Q: What does r2SCAN+rVV10 give for the AsSe₂ (001) surface (space group C2)?
A: The surface energy per unit area is 0.16 J/m^2.

Q: What does HSE06+D3 give for CsBrF (space group I4/mmm)?
A: The magnetic moment is 0.00 μ_B/atom.

Task: estimate the r2SCAN result for the V₆CN₂ (10-11) surface (space group P-31m).
Answer: surface energy per unit area 2.93 J/m^2

Q: What does r2SCAN give for the AgAlSeS (010) surface (space group Cc)?
A: The surface energy per unit area is 0.47 J/m^2.

Q: What does r2SCAN give for the ordered Mg₀.₂₅Zn₀.₇₅Se (103) surface (space group I-42m)?
A: The surface energy per unit area is 0.57 J/m^2.

Task: estimate the r2SCAN result for an interstitial carbon atom in Sc₂SnSb (space group Cmcm).
Answer: binding energy Eb of one inserted C atom -1.68 eV, relaxation volume of one C interstitial 10.8 Å^3 and ΔM_tot of the cell on adding one C atom 0.00 Bohr magnetons

Task: estimate the r2SCAN result for the Nd₂Ru₂O₇ (110) surface (space group Fd-3m).
Answer: surface energy per unit area 1.27 J/m^2

Q: What does HSE06 give for SrAl₂Sb₂O₇ (space group R-3)?
A: The calculated minimum direct energy gap is 4.75 eV.

Q: What does r2SCAN+rVV10 give for ordered Mg₀.₅Cd₀.₅Te (space group R3m)?
A: The theoretical density is 4.79 g/cc, the energy relative to competing phases is 2 meV atom⁻¹ and the cohesive energy is 2.81 eV atom⁻¹.

Q: What does MS2 give for Pd₁₅InBi₄ (space group P4/mmm)?
A: The magnetic moment is 0.00 μ_B/atom.

Task: estimate the r2SCAN result for Sc₄GeS₃ (space group I4/mmm).
Answer: ΔHf -1.86 eV atom⁻¹

Q: What does r2SCAN give for Mg₂VN₃ (space group Cc)?
A: The ΔHf is -1.11 eV atom⁻¹.

Q: What does r2SCAN+rVV10 give for CrO₂F₂ (space group P2₁/c)?
A: The magnetic moment is 0.00 μ_B/atom.

Task: estimate the r2SCAN+rVV10 result for MnGe₂Te₄ (space group R-3m).
Answer: magnetic moment 0.00 μ_B/atom

Task: estimate the r2SCAN+rVV10 result for the C₆H₈N₄S (10-1) surface (space group P2₁/c).
Answer: surface energy per unit area 0.18 J/m^2

Task: estimate the r2SCAN+rVV10 result for LiNi₄Sb₁₂ (space group Im-3).
Answer: theoretical density 7.28 g/cc, energy relative to competing phases 51 meV atom⁻¹, cohesive energy 3.35 eV atom⁻¹ and N(EF) 0.55 per eV per atom

Q: What does r2SCAN+rVV10 give for ordered Bi₂Te₀.₅S₂.₅ (space group C2/m)?
A: The elongation of the equilibrium morphology is 1.08, the flatness of the Wulff polyhedron is 1.43, the Wulff area fraction of the main facet family is 25 %, the area-averaged γ of the equilibrium crystal shape (ECS) is 0.30 J/m^2, the formation energy E_f of 5 nm NPs is -0.216 eV atom⁻¹ and the equilibrium crystal shape (ECS) sphericity Ψ is 0.90.

Task: estimate the HSE06+D3 result for AgCuCdSiS4 (space group I-4).
Answer: ΔHf -0.59 eV atom⁻¹

Task: estimate the r2SCAN result for MoGaGe (space group P3212).
Answer: magnetic moment 0.00 μ_B/atom

Task: estimate the r2SCAN result for the Ir₃Si₄ (011) surface (space group Pnma).
Answer: work function φ 4.81 eV

Q: What does HSE06 give for Sc₂GeP (space group Cmcm)?
A: The theoretical density is 4.24 g/cc and the energy relative to competing phases is 8 meV atom⁻¹.

Q: What does r2SCAN+U+rVV10 give for the Mg₄NiO₄(OH)₂ (0001) surface (space group P-3)?
A: The surface energy per unit area is 0.26 J/m^2.

Task: estimate the r2SCAN+rVV10 result for CsCuZrSe₃ (space group Cmcm).
Answer: static relative permittivity εr screening a point charge 50.9

Q: What does r2SCAN give for an interstitial iron atom in Ba₂Y₂O₅ (space group C2/m)?
A: The relaxation volume of one Fe interstitial is 58.4 Å^3 and the ΔM_tot of the cell on adding one Fe atom is 2 Bohr magnetons.

Task: estimate the r2SCAN result for the (0001) surface of MnCoGa (space group P-3m1).
Answer: work function φ 3.67 eV

Measurements on Cd2GeO4 (Pnma) find an optical gap of 3.15 eV (taken as an indirect transition, at an unstated temperature, from photoelectrolysis spectra).
Task: estimate the HSE06 result for Cd₂GeO₄ (space group Pnma).
Answer: calculated minimum direct energy gap 3.06 eV and calculated fundamental gap including spin–orbit effects 3.06 eV

Q: What does PBEsol, at the ground state's structure give for Ca₃Ga₂Si₃O₁₂ (space group Ia-3d)?
A: The estimated depth of the Ce³⁺ 5d level below the conduction band edge is 0.75 eV.

Q: What does r2SCAN give for the Ta₃MoCo₂ (110) surface (space group Fmm2) (spin-unpolarized)?
A: The surface energy per unit area is 3.08 J/m^2.

Q: What does r2SCAN give for Cu₆Cd₃SnGe₂S₁₂ (space group I-42m)?
A: The magnetic moment is 0.00 μ_B/atom.

Q: What does r2SCAN give for ZnIn₂GeN₄ (space group Pmn2₁)?
A: The shear modulus is 73 GPa and the Young modulus is 189 GPa.

Task: estimate the r2SCAN result for MnFe₁₄Si (space group Pm-3m).
Answer: bulk elastic modulus 166 GPa

Q: What does r2SCAN give for Ti₈Nb₂CrSb₅ (space group I422)?
A: The bulk elastic modulus is 123 GPa.